Calculated properties

We ran DFT (PBEsol) on In3Bi3Se7S (R3m) ((11-20) plane strained biaxially by +2.25%) and found that its atomic volume is 29.9 Å3/atom.
We ran DFT (r2SCAN) on CoNi2InSb (P-6m2) and found that its atomic volume is 15.3 Å3/atom.
When η-AuSn4 (Ccce) (+3% uniaxial strain along [010]) is calculated with DFT (LDA), the atomic volume is 24.8 Å3/atom. Experiment gives unstrained AuSn4 (Aea2) a volume of 24.84 Å³/atom (diffraction).
When ZnTl3AsSe4 (P1) (-0.5% biaxial strain in the (001) plane) is calculated with CHGNet 0.3.0 (machine-learned potential) (remark: doubtful: it relaxed to a cell whose proportions differ from the given one's by over 8%), the atomic volume is 29.7 Å3/atom.
When Na2InScSe4 (I-4) is calculated with OFR2, the atomic volume is 29.2 Å3/atom.
When BaFeCoO6 (P312) (pressure: 1.5 GPa) is calculated with hybrid DFT (HSE06), the atomic volume is 13.0 Å3/atom.
We ran DFT (r2SCAN) on ScAl2SiNO (R-3m) and found that its atomic volume is 13.5 Å3/atom.
When NaLi2YP2 (P-3m1) is calculated with DFT (PBEsol), the atomic volume is 17.2 Å3/atom.
We ran DFT (PBEsol) on MgPb3Se3Te (Pmm2) and found that its atomic volume is 27.9 Å3/atom.
When PrRhNiPbSb (P4/nmm) is calculated with PET-OMat-S (machine-learned potential), the atomic volume is 21.4 Å3/atom.
When Fe5MnSi2 (P-4m2) is calculated with DFT (r2SCAN) (remark: doubtful: it relaxed to a cell whose proportions differ from the given one's by over 8%), the atomic volume is 11.5 Å3/atom.
We ran DFT (PBEsol) on Hf5P4 (I4/m) and found that its atomic volume is 20.4 Å3/atom.
When Ca3In2O6 (I4/mmm) is calculated with DFT (r2SCAN), the atomic volume is 14.6 Å3/atom.
We ran DFT (PBEsol) on RbAgBr3 (I4/m) (uniaxially strained by +2% along [100]) and found that its atomic volume is 30.1 Å3/atom.
We ran DFT (PBEsol) on NaC (Fm-3m) and found that its atomic volume is 15.7 Å3/atom. Experimentally, NaC (I41/acd) has a volume of 18.29 Å³/atom (diffraction).
When Pb5S2SeTe2 (I4mm) is calculated with DFT (r2SCAN), the atomic volume is 31.3 Å3/atom.